Formula; Symmetry; System; Method; Remark; Result; observed
SrSiP2; I-42d; -; r²SCAN; -; static relative permittivity 15.5; -
Y2ZnIn; P4/mmm; -; MS0; -; ΔEf -0.53 eV atom⁻¹; -
MgScZnSn; F-43m; -; PET-OMAD-S (machine-learned potential); -; bulk modulus B0 60 GPa; -
ordered Ta0.5Nb0.5C; I4_1/amd; -; PET-OMat-S (machine-learned potential); -; "C44 133.3 GPa; Poisson's ratio (Hill) 0.264; longitudinal sound velocity vl (polycrystalline) 6.956 km s⁻¹; polycrystalline shear wave velocity 3.941 km s⁻¹; Debye temperature from elastic constants 580.9 K"; -
BaMgIn3; I-4m2; -; r²SCAN; -; ρ × λ parallel to the c axis 40.52 10⁻¹⁶ Ω m²; -
Ca2Cu3Sn; R-3m; -; SevenNet-l3i5 (machine-learned potential); without LO-TO splitting; highest-frequency Γ mode without LO–TO splitting 184 1/cm; -
KHBr2; C2/c; with the lattice vectors of KHI2; r²SCAN; -; "mean nearest-neighbour distance 2.069 Å; mean first-shell distance ⟨R⟩ for the Br site 1.709 Å"; -
AgScZr2; Pmm2; -; r²SCAN; doubtful; "electron-phonon coupling constant λ 1.814; mean free path le of conduction electrons at 300 K 1.745 nm"; -
LaNi4Zn2; I4/mmm; -; LDA; -; ΔEf -0.27 eV atom⁻¹; -
Sc2InAlN4; C2/m; -; r2SCANh; -; calculated minimum direct energy gap 2.900 eV; -
Ge3Sb2SeTe5; R3m; -; rVV10; -; mean atomic volume 30.6 A^3/atom; -
ThCr2Si2-type LaCo2P2; I4/mmm; at 6 GPa; HSE06; -; calculated band gap 0.00 eV; LaCo2P2 (I4/mmm) at ambient pressure: band gap = 0 eV (a metal, no gap)
TaVB4; P6/mmm; -; r²SCAN; without LO-TO splitting; highest-frequency Γ mode without LO–TO splitting 858 1/cm; -
ScGa2; P6/mmm; -; r²SCAN; -; mean atomic volume 17.5 A^3/atom; ScGa2 (Imma): volume = 18.06 Å³/atom (diffraction)
NbIrSn; F-43m; -; LDA; -; effective mass of electrons 0.21 m_e; -
W4Si3Ge5; Imm2; at 10 GPa; HISS+SOC; -; density of electronic states g(E) within roughly 0.4 eV on either side of the Fermi level 0.084 states/eV per atom; -
Ni6In2N; Fm-3m; -; LDA; without LO-TO splitting; highest-frequency Γ mode without LO–TO splitting 593 1/cm; -
ordered CdS0.75Se0.25; Cm; -; PET-OMat-S (machine-learned potential); -; mean atomic volume 27.0 A^3/atom; -
ordered Ge0.5Si2.5C; Pmm2; -; r²SCAN; -; "lattice constant a 3.465 Å; unit-cell parameter b 3.471 Å; cell length c 9.896 Å; theoretical density 3.308 g/cc; mean nearest-neighbour distance 2.098 Å; minimum distance from Si to its nearest neighbors 1.981 Å"; -
SrMg2P2; I4/mmm; -; GGA-PBEsol; -; mean atomic volume 22.0 A^3/atom; -
Ba3As2; P-3m1; -; r²SCAN; -; calculated minimum direct energy gap 0.788 eV; -
TiNbGa6; P4/mmm; -; r²SCAN; -; mean atomic volume 15.6 A^3/atom; -
arsenopyrite-type RhP2; P2_1/c; -; r²SCAN; -; "theoretical density 6.115 g/cc; mean nearest-neighbour distance 2.243 Å; lattice constant a 6.271 Å; unit-cell parameter b 4.847 Å; cell length c 7.113 Å; conventional-cell β 124.1 degrees"; density = 6.12 g/cm³ (arsenopyrite, 298 K), a = 5.74, b = 5.79, c = 5.83 Å (powder, on the paper's own axes)
Rb2AcYTe2S2; P2/m; -; TM; -; mean atomic volume 35.1 A^3/atom; -
Sr2Ca2Ru4SiGe3; I4mm; -; vdW-DF3-opt2; -; mean atomic volume 21.3 A^3/atom; -
Na3VO4; P-43m; -; GGA-PBEsol; -; ΔEf -2.16 eV atom⁻¹; Na3VO4 (phase not stated): formation enthalpy = -420 kcal/mol (298 K)
AgCuAl2Se4; I-4; -; HSE06; -; "theoretical density 4.815 g/cc; mean nearest-neighbour distance 2.439 Å; lattice constant a 5.809 Å; cell length c 11.06 Å; ⟨dNN⟩ (Ag site, 4-fold coordination) 2.637 Å"; -
B2NP; Pmn2_1; -; PET-OMAD-S (machine-learned potential); -; "arithmetic mean of the Voigt and Reuss shear moduli 182.5 GPa; aggregate Young's modulus Y (VRH) 429.0 GPa; Poisson's ratio (Hill) 0.176; Vickers hardness (empirical model) 27.55 GPa; longitudinal sound velocity vl (polycrystalline) 11.96 km s⁻¹; polycrystalline shear wave velocity 7.500 km s⁻¹"; -
MgCu4In; F-43m; -; WC; -; lowest Γ-point phonon frequency excluding acoustic modes (imaginary reported as negative) 103.6 1/cm; -
Pb2CaBiBr2Cl; P4/mmm; -; HSE06; -; "C33 65.32 GPa; C44 9.16 GPa; Poisson's ratio (Hill) 0.316; longitudinal sound velocity vl (polycrystalline) 2.903 km s⁻¹; polycrystalline shear wave velocity 1.505 km s⁻¹; Debye temperature from elastic constants 152.9 K"; -
HgI; I4/mmm; -; evGW0@r2SCAN; -; calculated minimum direct energy gap 3.053 eV; -
SiGeC3; Cm; -; r²SCAN; -; effective mass of electrons 0.49 m_e; -